First-principles data

Bi2PoSe2 [R3m], sheet, 3 layers by vdW-DF-C09 (remark: doubtful: so small a gap may close between the k-points) → calculated Eg 0.0 eV
La4ZnAl2 [R-3m] by mBEEF (remark: doubtful: it includes the strain energy of another functional's geometry) → heat of formation -0.3 eV/atom
Ba8Ca [I4/mmm] by DFT-PBEsol → heat of formation 0.0 eV/atom
Sc4CuC2Sb [P-6m2], neutral Sc vacancy defect (Vac(Sc)) (site 2 of 2), 32-atom supercell by hybrid DFT (HSE06) → electronic DOS in a window of about ±0.4 eV centered on the Fermi energy 0.286 states/eV per atom
GaTaO4 (gallium tantalate) [Pnc2], neutral O vacancy defect (Vac(O)) (next to 2 Ga and 1 Ta), 24-atom supercell by r2SCAN+rVV10 → calculated largest energy gap near the Fermi level 2.272 eV, calculated E_gap (HOMO-LUMO) 2.272 eV [experimental value: undoped GaTaO4 (P2/c): band gap = 4.61 eV (powder, diffuse reflectance)]
Zr2MnRh, (110) thin film, around 11 angstroms thick, outermost manganese swapped out for titanium by DFT-PBEsol → vacuum work function 4.0 eV
CaAu2Al [R-3m], Mg substituting for Ca, 1 in 8 by hybrid DFT (HSE06) → electronic DOS in a window of about ±0.4 eV centered on the Fermi energy 0.365 states/eV per atom
Rh3NiPt3 [Cmcm] by DFT (r2SCAN) → electronic DOS in a window of about ±0.4 eV centered on the Fermi energy 1.259 states/eV per atom, DOS spin polarization near EF -9.79 %, maximum local spin moment 1.024 μ_B
HfWSi [Pnma] by DFT (r2SCAN) → heat of formation -0.7 eV/atom
Ni2CuAl2 [R3m], (11-20) surface, 8.0 Å film by EAM (force field) → specific surface energy 1.5 J/m2
Pd9GaSn2 [I4mm], neutral antisite Ga on the Sn sublattice (Ga(Sn)) (site 2 of 2), 24-atom simulation cell, with respect to the elemental phases by MACE-MPA-0 (machine-learned potential) → formation energy E_f 0.2 eV
Ge7Si3 [I-4m2], neutral Ge vacancy defect (Vac(Ge)) (site 3 of 4), 50-atom supercell by DFT-PBEsol → calculated E_gap (HOMO-LUMO) 0.000 eV
Zr2NbIn [P4/mmm], (110) surface, 5.0 Å thin film by PET-OMAD-S (machine-learned potential) → specific surface energy 1.6 J/m2
SrAu2ZnGa [I-4m2], neutral antisite Ga on the Au sublattice (Ga(Au)), 25-atom simulation cell, with respect to the elemental phases by r2SCAN+SOC (remark: doubtful: it includes the strain energy of another functional's geometry) → formation energy E_f 0.3 eV
WPt5 [R32] by DFT (r2SCAN) (remark: without LO-TO splitting) → ω_max(Γ) 186 cm-1
AuAgCu2 [Pmmm], neutral Ag-on-Cu antisite, 32-atom cell, from the pure elements by DFT (LDA) (remark: doubtful: it includes the strain energy of another functional's geometry) → formation energy E_f -0.2 eV
Hf2Ta3Nb2C7 [I4mm] by DFT-PBEsol → electronic DOS in a window of about ±0.4 eV centered on the Fermi energy 0.301 states/eV per atom
Cd2Zn3S4Se [Imm2] by hybrid DFT (HSE06) → calculated smallest valence-to-conduction band gap at the same k-point 2.291 eV
CdSe (cadmium selenide) [Fm-3m], Ta at the Cd position (Ta(Cd)), on 1 of 27 sublattice sites by vdW-DF2 (remark: doubtful: it includes the strain energy of another functional's geometry) → substitution energy 0.0 eV
FeNiAs [P-62m], Pt at the Ni position (Pt(Ni)), on 1 of 9 sublattice sites by hybrid DFT (HSE06) (remark: not the ground state; doubtful: it includes the strain energy of another functional's geometry) → substitution energy 0.0 eV
Zr4AgZn [P4/mmm], (110) surface, 6.9 Å thin film by HISS+SOC (remark: doubtful: it includes the strain energy of another functional's geometry) → specific surface energy 1.9 J/m2
LaAlGeO5 [C2/c], N substituting for O (3-fold site), 1 in 20 by DFT-PBEsol (remark: doubtful) → calculated largest energy gap near the Fermi level 1.664 eV
La5PSe4 [I4/mmm], (100) surface, 8.5 Å thin film by hybrid DFT (HSE06) → electronic DOS in a window of about ±0.2 eV centered on the Fermi energy 0.440 states/eV per atom
TlCdBr3 [Pnma], (010) surface, 6.1 Å thin film by hybrid DFT (HSE06) → calculated Eg 4.4 eV
CdZnSeTe [I212121], Bi substituting for Se (site 2 of 2), 1 in 8 by DFT (r2SCAN) (remark: doubtful) → total spin moment ms of the cell 0.333 μ_B, maximum local spin moment 0.080 μ_B
La2YNi [Pnma], (100) surface, 10.4 Å film by DFT-PBEsol → mean nearest-neighbour (NN) spacing 2.736 angstrom, z_max − z_min of the slab's atomic positions 9.321 angstrom, shortest nearest-neighbor distance 2.582 angstrom
Sr3Ag [R-3c] by MACE-MPA-0 (machine-learned potential) → V/N 47 Å³/atom
Pt2Pd5Al [Pbam], neutral Pd vacancy defect (Vac(Pd)) (site 3 of 3), 32-atom supercell by WC → electronic DOS in a window of about ±0.4 eV centered on the Fermi energy 1.052 states/eV per atom
Sr2AgGe2 [C2/m], (001) surface, 9.8 Å thin film by hybrid DFT (HSE06) → electronic DOS in a window of about ±0.2 eV centered on the Fermi energy 0.537 states/eV per atom
hcp ruthenium [P6_3/mmc], neutral H at an interstitial site (H(i)), 36-atom simulation cell, with respect to the elemental phases by DFT (r2SCAN) → formation energy E_f 0.3 eV
Ca2VO4, (010) thin film, thickness t ≈ 14 Å (ordered-cell indices), Mg substitution at the outermost Ca sites by hybrid DFT (HSE06) → calculated Eg 3.2 eV
KInTe2 [I4/mcm], (100) surface, 8.6 Å thin film by MGGAC → E_vac − E_VBM 6.1 eV